[PBEsol] Ba3Zr2SnO9 (P-3m1, #164): density = 6.597 g/cm³, mean distance to the nearest neighbour = 2.248 Å, lattice constant a = 5.881 Å, lattice constant c = 7.202 Å, mean distance from Sn to its 6 nearest neighbours = 2.069 Å, mean distance from Zr to its 6 nearest neighbours = 2.084 Å
[LDA] Y2Sc6AlInN10 (P1, #1): density = 5.285 g/cm³, mean distance to the nearest neighbour = 2.163 Å, lattice constant a = 5.481 Å, lattice constant b = 6.370 Å, lattice constant c = 7.199 Å, mean distance from In to its 6 nearest neighbours = 2.306 Å
[PBEsol] Y2Sc2AlInN6 (P2/m, #10): density = 5.637 g/cm³, mean distance to the nearest neighbour = 2.258 Å, lattice constant a = 5.651 Å, lattice constant b = 3.277 Å, lattice constant c = 7.851 Å, β of the conventional cell = 90.21 °
[r²SCAN] TlSrI3 (Cmcm, #63): density = 5.101 g/cm³, mean distance to the nearest neighbour = 3.318 Å, lattice constant a = 4.745 Å, lattice constant b = 15.39 Å, lattice constant c = 11.99 Å, mean distance from Sr to its 6 nearest neighbours = 3.286 Å
[r²SCAN] Li2TaNbO6 (R3, #146): density = 6.051 g/cm³, mean distance to the nearest neighbour = 1.927 Å, lattice constant a = 5.133 Å, lattice constant c = 13.85 Å, mean distance from Nb to its 6 nearest neighbours = 2.000 Å, mean distance from Ta to its 6 nearest neighbours = 2.000 Å
[PBE] Hf2Zr2Si4Se3S (I4mm, #107): density = 6.895 g/cm³, mean distance to the nearest neighbour = 2.654 Å, lattice constant a = 5.027 Å, lattice constant c = 17.55 Å, mean distance from S to its 5 nearest neighbours = 2.837 Å, mean distance from Se to its 5 nearest neighbours = 2.868 Å
[PBEsol] Mg5HgSTe3Se2 (Cm): density = 4.248 g/cm³, mean distance to the nearest neighbour = 2.596 Å, lattice constant a = 16.09 Å, lattice constant b = 4.370 Å, lattice constant c = 10.31 Å, β of the conventional cell = 105.2 °
[LDA] BaI2 (Pnma, #62): density = 5.617 g/cm³, mean distance to the nearest neighbour = 3.417 Å, lattice constant a = 8.643 Å, lattice constant b = 5.123 Å, lattice constant c = 10.45 Å, mean distance from I to its 12 nearest neighbours = 3.872 Å; vs measured: density = 5.15 g/cm³ (C23), a = 8.922, b = 5.304, c = 10.695 Å (quoted from Brackett et al., on the paper's own axes)
[PBEsol] MgZnAl4O8 (F-43m, #216): density = 4.038 g/cm³, mean distance to the nearest neighbour = 1.928 Å, lattice constant a = 8.121 Å, mean distance from Zn to its 4 nearest neighbours = 1.951 Å, mean distance from Mg to its 4 nearest neighbours = 1.947 Å
[PBE] Al3GaSbAs3 (R3m, #160): density = 4.095 g/cm³, mean distance to the nearest neighbour = 2.523 Å, lattice constant a = 8.297 Å, lattice constant c = 10.14 Å, mean distance from Al to its 4 nearest neighbours = 2.536 Å, mean distance from Ga to its 4 nearest neighbours = 2.551 Å
[PBEsol] InAlSO2 (P1, #1): density = 4.222 g/cm³, mean distance to the nearest neighbour = 1.976 Å, lattice constant a = 5.225 Å, lattice constant b = 5.486 Å, lattice constant c = 6.415 Å, mean distance from O to its 2 nearest neighbours = 1.859 Å
[PBEsol] α-Al2O3 (R-3c): density = 3.955 g/cm³, mean distance to the nearest neighbour = 1.861 Å, lattice constant a = 4.774 Å, lattice constant c = 13.02 Å, mean distance from Al to its 6 nearest neighbours = 1.918 Å; vs measured: density = 3.98 g/cm³ (ceramic, sintered), a = 4.759, c = 12.91 Å